DFT results

Crystal & Symmetry & Case & Functional & Remark & Result & lab value \\
\hline
Au (0001) surface & R$\bar{3}$m & 14.3 Å film & optPBE-vdW & - & calculated energy band gap 0.00 eV & bulk Au (Fm-3m): band gap = 0 eV (a metal, no gap) \\
Ti$_{3}$Ta$_{4}$SiC$_{4}$ & P3m1 & neutral antisite Si on the C sublattice (SiC) (site 2 of 4), 48-atom cell & optPBE-vdW & - & mean density of states in a window of roughly ±0.4 eV centred on E$_{F}$ 0.496 states/eV per atom & - \\
NbAu & P4/mmm & - & r²SCAN & - & lattice constant a 2.878 Å; length of lattice vector c 4.191 Å; mass density 13.86 g cm⁻³; ⟨d$_{NN}$⟩ 2.878 Å; shortest interatomic distance d$_{min}$ 2.878 Å & - \\
Y$_{6}$RhZn$_{5}$ & C2/m & Ga substitutional on Zn (GaZn) (next to 8 Y and 6 Zn), 1 in 15 & HSE & - & substitutional energy -0.68 eV & - \\
FePt$_{2}$ (10$\bar{1}$0) surface & P$\bar{6}$2m & 12.7 Å film & EAM (force field) & - & γ$_{surf}$ 2.41 J/m² & - \\
BaCaCdPAs (100) surface & Cmc2$_{1}$ & 8.7 Å film & HSE & - & ionization potential (IP) 4.00 eV & - \\
Sr$_{2}$PtNiO$_{6}$ & R$\bar{3}$ & - & GGA-PBEsol & - & ΔE$_{f}$ -1.59 eV/atom & - \\
K$_{2}$TlPO$_{4}$ (100) surface & Imm2 & 14.2 Å film & DFT-LDA & - & conduction band minimum below the vacuum level 2.85 eV & - \\
Zr$_{2}$Sc$_{4}$CoBi$_{2}$ & Amm2 & - & HSE & - & mean density of states in a window of roughly ±0.4 eV centred on E$_{F}$ 0.617 states/eV per atom & - \\
1T-HfS$_{2}$ & P$\bar{3}$m1 & 2D sheet, 3 layers & r2SCAN+D3(BJ) & - & calculated energy band gap 1.56 eV & HfS2 (P-3m1): band gap = 1.96 eV (n-type) \\
Ta$_{2}$Si & Pnma & neutral Ta vacancy defect (VTa) (9-fold site), 24-atom cell, Si-rich & r²SCAN & - & defect formation enthalpy ΔH$_{f}$ 2.81 eV & - \\
Pt$_{2}$CuAl (100) surface & I4/mmm & 4.0 Å film & r2SCAN+SOC & - & workfunction 5.06 eV & - \\
matlockite-type BaFI (100) surface & P4/nmm & 13.8 Å film & HSE06@PBE & - & conduction band minimum below the vacuum level 1.23 eV & - \\
MgPd$_{6}$Ga$_{8}$ & R$\bar{3}$ & - & GGA-PBEsol & - & lowest q = 0 optical phonon frequency ν$_{opt}$ (minus sign if imaginary) 69.68 1/cm & - \\
ferroelectric LiNbO$_{3}$ & R3c & Pd substitutional on Nb (PdNb), 1 in 8 & r²SCAN & - & calculated largest gap near E$_{F}$ 1.456 eV; calculated energy separation between the highest filled and lowest empty states 0.000 eV & undoped LiNbO3 (trigonal, R3c): band gap = 4.2 eV (single crystal) \\
Y6NiSb2 & P-62m & neutral Y interstitial, 27-atom cell, from the pure elements & DFT-LDA & doubtful: it includes the strain energy of another functional's geometry & defect formation enthalpy ΔH$_{f}$ 1.15 eV & - \\
Co$_{2}$Ga$_{2}$Sn & P$\bar{3}$m1 & neutral Ga vacancy defect (VGa), 30-atom cell & GGA-PBEsol & - & mean density of states in a window of roughly ±0.4 eV centred on E$_{F}$ 0.817 states/eV per atom; electron spin polarization in an energy window around E$_{F}$ -4.17 % & - \\
EuAgSeF & - & (101)-oriented film, about 11 Å thick, with S for the outermost Se & GGA-PBEsol & - & mean density of states in a window of roughly ±0.2 eV centred on E$_{F}$ 2.541 states/eV per atom; electron spin polarization in an energy window around E$_{F}$ 98.47 %; largest atomic spin magnetic moment 6.721 μ_B & - \\
PdAu$_{2}$Sn$_{3}$ & R$\bar{3}$c & - & AM05 & doubtful: it includes the strain energy of another functional's geometry & ΔE$_{f}$ -0.23 eV/atom & - \\
SrIrBN & P4/nmm & - & r2SCAN+SOC & - & mean density of states in a window of roughly ±0.2 eV centred on E$_{F}$ 0.380 states/eV per atom & - \\
Hf$_{3}$Ti$_{2}$C$_{5}$ & Immm & neutral C vacancy defect (VC) (site 3 of 3), 30-atom cell & r²SCAN & - & mean density of states in a window of roughly ±0.4 eV centred on E$_{F}$ 0.167 states/eV per atom & - \\
AgAlSnSe$_{4}$ & Imma & Hg substitutional on Al (HgAl), 1 in 4 & HSE & - & substitutional energy 2.89 eV & - \\
RbVCl$_{6}$ (010) surface & C2/m & 6.9 Å film & HSE & - & conduction band minimum below the vacuum level 5.95 eV & - \\
Sn$_{3}$Ge$_{9}$Si$_{2}$ & P1 & neutral Ge vacancy defect (VGe) (site 4 of 9), 28-atom cell, from the pure elements & BEEF-vdW & doubtful: it includes the strain energy of another functional's geometry & defect formation enthalpy ΔH$_{f}$ 1.34 eV & - \\